Experiment gives PbTiO3 (P4mm) a = 3.9 Å (tetragonal perovskite, ceramic, 300 K, powder XRD) and a density of 7.82 g/cm³ (macedonite, tetragonal, natural mineral). Calculations on tetragonal PbTiO3 (P4mm) with DFT-PBEsol yield a lattice constant a of 3.875 Å, a density of 7.996 g/cm³, a mean distance to the nearest neighbour of 1.999 Å, a shortest distance from Ti to its first shell of neighbours of 1.775 Å and a longest distance from Ti to its first shell of neighbours of 1.968 Å.
With DFT-PBEsol, we obtain for FeSbS2Te2 (P-6m2) a lattice constant a of 3.228 Å, a lattice constant c of 14.27 Å, a density of 6.409 g/cm³ and a mean distance to the nearest neighbour of 2.753 Å.